First-principles data

Within GGA-PBE, Sn substituting for Zn (site 2 of 3) in MgZnO2 in Cm (1 in 6) (remark: doubtful: it includes the strain energy of another functional's geometry) is found to have a substitution energy of 1.68 eV.

Within GGA-PBE, ordered In0.8Ga0.2Sb in R3m (remark: without LO-TO splitting) is found to have a highest zone-center phonon of 193 cm⁻¹.

The (100) face of Ga3PAs2 in Imm2 (3.9 Å thick) was studied in PET-OMat-S (machine-learned potential), where its surface energy equals 0.48 J/m².

Within r²SCAN, the (110) face of Ni3Cd2Sn2 in C2/m (8.0 Å thick) (remark: doubtful: it includes the strain energy of another functional's geometry) is found to have a surface energy of 1.08 J/m².

Within rVV10, ordered W0.25Mo0.75Te2 in Imm2 is found to have a lattice constant a of 3.599 Å, a lattice constant b of 28.46 Å and a lattice constant c of 6.233 Å.

Within AM05, MgCd4HgSeS5 in Cm is found to have a formation energy of -0.67 eV per atom.

The (100) face of ordered W0.5Mo0.5 in Cmmm (9.4 Å thick) was studied in revPBE (remark: doubtful: it includes the strain energy of another functional's geometry), where its surface energy equals 3.46 J/m².

Ga4Al2As3P3 in P1 was studied in GGA-PBEsol, where its hole mass (harmonic mean over directions) equals 0.246 m_e and its energy of mixing from Ga2AlP3 and Ga2AlAs3 in the Cc structure equals 7.293 meV/atom.

Within MACE-MPA-0+D3(BJ) (machine-learned potential), Al5InAs5P in Cm is found to have a bulk modulus of 87 GPa.

An atomically thin sheet of ZrNCl was studied in GGA-PBEsol, where its lattice constant a equals 3.591 Å and its height between the outermost atoms equals 6.178 Å.

PtTe in P6_3/mmc was studied in GGA-PBE (remark: doubtful), where its mean Fermi velocity equals 6.465 10⁵ m/s.

ordered AlP0.75As0.25 in Cm was studied in GGA-PBEsol, where its bulk modulus equals 83 GPa.

The (110) face of galena (PbS) in Fm-3m (6.3 Å thick) was studied in GGA-PBEsol, where its mean distance to the nearest neighbour equals 2.865 Å, its distance between the film's outermost nuclei equals 3.925 Å and its shortest distance between two atoms equals 2.865 Å.

Within r²SCAN, the (10-10) face of ordered In0.5Ga0.5N in R-3m (4.6 Å thick) is found to have a work function of 5.03 eV.

An atomically thin sheet of Al3GaP2Br2 was studied in GGA-PBEsol, where its formation energy equals -0.48 eV per atom.

Within PBEsol+D3(BJ), MgGaN in P4/nmm (remark: doubtful: it includes the strain energy of another functional's geometry) is found to have a formation energy of -0.59 eV per atom.

Within PBE+D3, Ge2SnSiO8 in Pmmm is found to have a bulk modulus of 203 GPa.

Within r²SCAN, Ta2O5 in Cmmm (remark: doubtful: it includes the strain energy of another functional's geometry) is found to have a formation energy of -3.10 eV per atom. When Ta2O5 (phase not stated) is measured, the formation enthalpy is -2100 kJ/mol, or -3.1 eV/atom (298 K).

Within LAK, an atomically thin sheet of GeBi2Te4 in R-3m (2L) is found to have an electron affinity of 4.04 eV.

The Va_Sb^0 defect (site 2 of 2) in Sb6Se2Te7 in C2/m (30-site supercell, all Δμ = 0 relative to the elemental phases) was studied in PET-OMat-S+D3(BJ) (machine-learned potential), where its formation energy equals 1.33 eV.

The (001) face of PbF2 in P2_12_12_1 (12.1 Å thick) was studied in GGA-PBEsol, where its electron affinity equals 2.33 eV.

Within r2SCAN+rVV10, the Si_Sb defect in K2Sb2Al2O7 in P-3m1 (1-in-4 replacement) is found to have a net spin moment of the cell of 1 μB and a largest spin moment on one atom of 0.085 μB.

Be substituting for B (site 2 of 2) in InB2N3 in Cmc21 (1 in 16) was studied in r²SCAN, where its theoretical widest gap near the Fermi level equals 1.488 eV and its theoretical gap between filled and empty levels equals 0.000 eV.

In3AlO6 in Cm was studied in DFT-LDA (remark: doubtful), where its hole mass (harmonic mean over directions) equals 3.523 m_e.

Within GGA-PBEsol, the (101) surface of LaFe2P2 in I4/mmm (10.7 Å film) (remark: doubtful) is found to have a mean distance to the nearest neighbour of 2.334 Å, a distance between the film's outermost nuclei of 9.650 Å and a shortest distance between two atoms of 2.125 Å.

Within GGA-PBEsol, L10 FePd is found to have a magnetic moment of 1.61 μB per atom. When Fe0.5Pd0.5 (alloy, Fm-3m) is measured, the saturation moment per atom is 1.586 μB.

The (100) face of GeSi5 in Imm2 (H-passivated thin film, t = 3.9 Å) was studied in HSEsol, where its electron affinity equals 2.72 eV.

LuF3 in P-3m1 was studied in PET-OMat-S (machine-learned potential), where its volume equals 13.8 Å³ per atom.

Within PBEsol+D3, an atomically thin sheet of PbFCl-type BiOBr (3L) is found to have an electron affinity of 4.94 eV.

The (11-20) face of CuPt-ordered GaP0.5As0.5 (4.0 Å thick) was studied in PBE0@PBE, where its electron affinity equals 3.03 eV.

ordered Sn0.5Si0.5O2 in C222_1 was studied in HSE06@PBE, where its theoretical widest gap near the Fermi level equals 4.840 eV and its theoretical gap between filled and empty levels equals 4.840 eV.

Within GGA-PBE, the (11-20) surface of wurtzite HgSe in P63mc (10.9 Å film) (remark: doubtful: it includes the strain energy of another functional's geometry) is found to have a surface energy of 0.11 J/m².